Computed values

We ran HSE06 on LiTcO4 (space group Fd-3m) and found that its calculated direct band gap is 4.67 eV.
We ran HSE06 on GaTeI (space group Pnma) and found that its calculated direct band gap is 2.40 eV.
When hexagonal Ca3 O1 Si1 (space group No. 194) is calculated with HSE06, the calculated direct band gap is 0.95 eV, the mass density is 2.60 g cm⁻³ and the E$_{compound}$ − E$_{competing}$ phases is 23 meV per atom. Experimentally, Ca3 O1 Si1 (Pnma) has a band gap of 0.87 eV (powder, diffuse reflectance).
We ran HSE06 on rhombohedral Cs1 H5 Na1 Rb3 (space group No. 160) and found that its calculated direct band gap is 3.54 eV.
We ran HSE06 on rhombohedral As1 I1 Mg2 (space group No. 166) and found that its calculated direct band gap is 2.92 eV.
When cubic double perovskite Ba$_2$YBiO$_6$ is calculated with HSE06, the calculated direct band gap is 3.86 eV.
When monoclinic Ba3 Ga2 Se6 (space group No. 15) is calculated with HSE06, the calculated direct band gap is 2.93 eV.
When monoclinic Cl1 N1 Na2 O3 (space group No. 13) is calculated with r2SCAN+rVV10, the calculated direct band gap is 4.05 eV.
We ran HSE06 on monoclinic As5 Li11 Si6 Te22 (space group No. 5) and found that its calculated direct band gap is 1.27 eV.
We ran HSE06 on monoclinic Cs2 F1 N1 O3 (space group No. 8) and found that its calculated direct band gap is 5.50 eV.
We ran HSE06 on trigonal Br2 Cd1 (space group No. 164) and found that its calculated direct band gap is 4.21 eV. Experiment gives Br2 Cd1 (R-3m) a band gap of 4.5 eV.
We ran HSE06 on triclinic In$_2$(C$_2$O$_4$)(SeO$_3$)$_2$·4H$_2$O (space group No. 2) and found that its calculated direct band gap is 5.32 eV.
When MgBr2 (space group P-3m1) is calculated with HSE06, the calculated direct band gap is 5.50 eV. Experimentally, it has a band gap of 8.2 eV.
We ran HSE06 on hexagonal I3 Lu1 (space group No. 194) and found that its calculated direct band gap is 2.98 eV. Experimentally, I3 Lu1 (R-3) has a band gap of 4.2 eV.
We ran HSE06 on CsYMo2O8 (space group P2/c) and found that its calculated direct band gap is 5.19 eV, its mass density is 4.52 g cm⁻³ and its E$_{compound}$ − E$_{competing}$ phases is 25 meV per atom.
When tsumgallite (GaO(OH)) is calculated with r2SCAN+rVV10, the calculated direct band gap is 4.41 eV. Experimentally, GaO(OH) (Pnma) has a band gap of 5.27 eV (film).
When monoclinic Na2 O3 Ti1 (space group No. 12) is calculated with HSE06, the calculated direct band gap is 5.02 eV, the mass density is 3.60 g cm⁻³ and the E$_{compound}$ − E$_{competing}$ phases is 32 meV per atom. Experimentally, Na2 O3 Ti1 (phase not stated) has a density of 3.19 g/cm³.
When trigonal Ca1 P2 Zn2 (space group No. 164) is calculated with HSE06, the calculated direct band gap is 1.94 eV.
We ran HSE06 on rhombohedral Ba2 O6 Pb1 W1 (space group No. 148) and found that its calculated direct band gap is 3.09 eV, its calculated SOC-corrected band gap is 2.80 eV, its mass density is 7.85 g cm⁻³ and its E$_{compound}$ − E$_{competing}$ phases is 68 meV per atom.
We ran GGA-PBE on tetragonal Bi1 Cs1 O6 Zr2 (space group No. 123) and found that its calculated direct band gap is 3.11 eV.
We ran HSE06 on trigonal Ge2 O6 Si1 (space group No. 162) and found that its calculated direct band gap is 4.28 eV.
When orthorhombic Li1 Sb1 Sr1 (space group No. 62) is calculated with HSE06, the calculated direct band gap is 1.20 eV.
We ran HSE06 on tetragonal I2 Pd2 Te1 (space group No. 141) and found that its calculated direct band gap is 1.35 eV.
We ran HSE06 on orthorhombic O2 Se1 (space group No. 33) and found that its calculated direct band gap is 4.43 eV.
We ran HSE06 on orthorhombic B3 Na3 O9 Sm2 (space group No. 38) (remark: 4f levels left out) and found that its calculated direct band gap is 5.55 eV.
When rhombohedral Ag1 Nb1 O3 (space group No. 148) is calculated with PBE0, the calculated direct band gap is 4.68 eV and the mass density is 6.04 g cm⁻³. When Ag1 Nb1 O3 (Pbcm) is measured, the band gap is 2.8 eV (polycrystal, UV-vis absorption). When Ag1 Nb1 O3 (phase not stated) is measured, the density is 6.8 g/cm³ (theoretical (X-ray) density).
We ran HSE06 on cubic Cl6 Na1 Rb2 Y1 (space group No. 225) and found that its calculated direct band gap is 6.50 eV.
When MnF2 (space group P42/nmc) is calculated with r2SCAN+U, the calculated direct band gap is 4.06 eV. When MnF2 (rutile, P42/mnm) is measured, the band gap is 9.0 eV.
We ran r²SCAN on tetragonal Ag1 Bi1 F8 Pb1 (space group No. 82) and found that its calculated direct band gap is 1.12 eV.
We ran HSE06 on TiNF (space group P4/nmm) and found that its calculated direct band gap is 2.97 eV.
We ran r²SCAN on BaB2O3F2 (space group P321) and found that its calculated direct band gap is 7.84 eV.
When orthorhombic Cd1 Cs2 Pb4 (space group No. 44) is calculated with HSE06, the calculated direct band gap is 1.22 eV.